| Compound | Symmetry | System | Method | Volume [Å³ per atom] | experimental value |
|---|---|---|---|---|---|
| cubic LiZnN (lithium zinc nitride) | F$\bar{4}$3m | +3% biaxial strain in the (111) plane | DFT-LDA | 9.6 | unstrained LiZnN (F-43m): volume = 9.67 Å³/atom (diffraction) |
| cubic cesium cadmium bromide | - | - | PBE+D3(BJ) | 34.1 | volume = 30.28 Å³/atom (diffraction) |